Calculated properties

* Sr2TiZrO6 (P4/mmm), at 6 GPa: DFT-PBEsol volume per atom 12.6 Å³/atom
* CdCu2O3 (#156), (0001) biaxial strain, ε = -0.8%: SevenNet-l3i5 (machine-learned potential) energy relative to the unstrained structure 0.780 meV per atom, average in-plane stress (tensile positive) -1.167 GPa
* c-boron phosphide, (001) biaxial strain, ε = +0.75%: DFT-PBE static relative permittivity 9.3 [experiment: unstrained BP (cubic, F-43m): static permittivity 11 (298 K)]
* BrCsF2In (#44): DFT-PBE hole conductivity effective mass (directional harmonic mean) 1.301 m_0
* Sn3Pb3C4Ge2 (P3m1): rev-vdW-DF2 formation energy from the elements 0.95 eV per atom
* hafnia (#225), cell parameters taken from CeO2: vdW-DF-cx+U bulk modulus 76 GPa [experiment: unstrained HfO2 (PbCl2 type, Pnma): bulk modulus 340 GPa]
* zinc-blende ZnS (#216), +0.75% [001]/[110] shear strain: PET-MAD-S 1.6 (machine-learned potential) wavenumber of the lowest-lying optical phonon at the Brillouin zone centre (negative if imaginary) 276.2 cm⁻¹
* GeHfSiZr (#6), (001) biaxial strain, ε = +2%: DFT-PBEsol volume per atom 17.8 Å³/atom
* cubic BaZrO3 (Pm-3m): DFT-r2SCAN calculated VBM–CBM gap 3.73 eV [experiment: band gap 4.93 eV (powder, diffuse reflectance)]
* LiO4V2 (#227), (001) biaxial strain, ε = -1.5%: DFT-r2SCAN mean density of states in a window of roughly ±0.4 eV centred on EF 0.329 states/eV per atom, electron spin polarization in an energy window around EF 92.11 %, maximum local spin moment 1.423 μ_B, energy relative to the unstrained structure 3.702 meV per atom, average in-plane stress (tensile positive) -3.664 GPa
* CdMgO8W2 (#3): DFT (LDA) calculated Eg^dir 3.104 eV
* CoLi8O6 (#185): DFT-PBE (remark: doubtful) net spin moment 0.33 μB per atom